CrVO4-type indium phosphate by r²SCAN+rVV10 → bulk modulus 104 GPa [experiment: bulk modulus = 97 GPa (powder, synchrotron XRD in a diamond anvil cell)]
Bi3TeS6 in P21/m by r²SCAN+rVV10 → bulk modulus 32 GPa
calcium cobalt bromide (Ca2Co2Br) in P63/mmc, #194 by r2SCAN → bulk modulus 52 GPa
Cd2GeSe4 in I-4, #82 by r²SCAN+rVV10 → bulk modulus 38 GPa
zirconium tantalum nitride (ZrTa2N) in P4/nmm, #129 by PBEsol → bulk modulus 222 GPa
barium niobium oxide (Ba3Nb4O12) in P4/mmm, #123 by r2SCAN → bulk modulus 193 GPa
strontium indium nitride (Sr4In2N) in I41/amd, #141 by r²SCAN+rVV10 → bulk modulus 38 GPa
TiCd in P4/nmm by PBEsol → bulk modulus 96 GPa
cadmium manganese nitride (CdMn31N32) in I4/mmm, #139 by r2SCAN → bulk modulus 212 GPa
B15AsSe16 in Cm, #8 by r²SCAN+D4 → bulk modulus 43 GPa
zirconium titanium silicide (Zr3Ti2Si3) in P63/mcm, #193 by PBEsol → bulk modulus 144 GPa
praseodymium yttrium vanadium oxide (PrY7V8O32) in I-4, #82 by r2SCAN → bulk modulus 153 GPa
Tm2Si9B36C in Cm, #8 by r2SCAN → bulk modulus 174 GPa
tantalum beryllium boride (Ta4BeB3) in Amm2, #38 by r2SCAN → bulk modulus 275 GPa
barium scandium oxide (Ba2ScO4) in I4/mmm, #139 by r2SCAN → bulk modulus 96 GPa
TlTeF5 in Pnma, #62 by r²SCAN+rVV10 → bulk modulus 24 GPa
CuGaSnS4 in I-4 by r²SCAN+rVV10 → bulk modulus 48 GPa
lanthanum zinc silicide (La3ZnSi3) in Imm2, #44 by r2SCAN → bulk modulus 72 GPa
In4SbP3 in Amm2 by r²SCAN+rVV10 → bulk modulus 62 GPa
Ta2Pt3S8 in Pbam by r²SCAN+rVV10 → bulk modulus 42 GPa
FeAl7Si8O28 in P1, #1 by r2SCAN → bulk modulus 141 GPa
mercury cadmium molybdenum telluride (Hg8Cd3MoTe12) in P1, #1 by r²SCAN+rVV10 → bulk modulus 38 GPa
cadmium zinc telluride (CdZnTe2) in I-42d, #122 by r²SCAN+rVV10 → bulk modulus 47 GPa
Mo2AlGe3 in P3212 by r2SCAN → bulk modulus 179 GPa
ScMo in P4/nmm by r2SCAN → bulk modulus 100 GPa
thallium(III) sulfide (Tl2S3) in R-3m, #166 by r²SCAN+rVV10 → bulk modulus 41 GPa
Si2Te in Cmcm, #63 by r²SCAN+rVV10 → bulk modulus 38 GPa
quartz-type boron phosphate in P3121, #152 by r²SCAN+rVV10 → bulk modulus 101 GPa [experiment: BPO4 (I-4): bulk modulus = 56 GPa (powder, high-pressure X-ray diffraction)]
Na2Ni2C12O12·2H2O in P21/c, #14 by r2SCAN → bulk modulus 51 GPa
TaTeCl9 in C2/c, #15 by r²SCAN+rVV10 → bulk modulus 11 GPa
rock salt lead selenide by r²SCAN+rVV10 → bulk modulus 55 GPa [experiment: bulk modulus = 47.9 GPa (rock salt, 298 K, high-pressure neutron powder diffraction)]
lanthanum gold antimonide (LaAuSb) in P63/mmc, #194 by r2SCAN → bulk modulus 70 GPa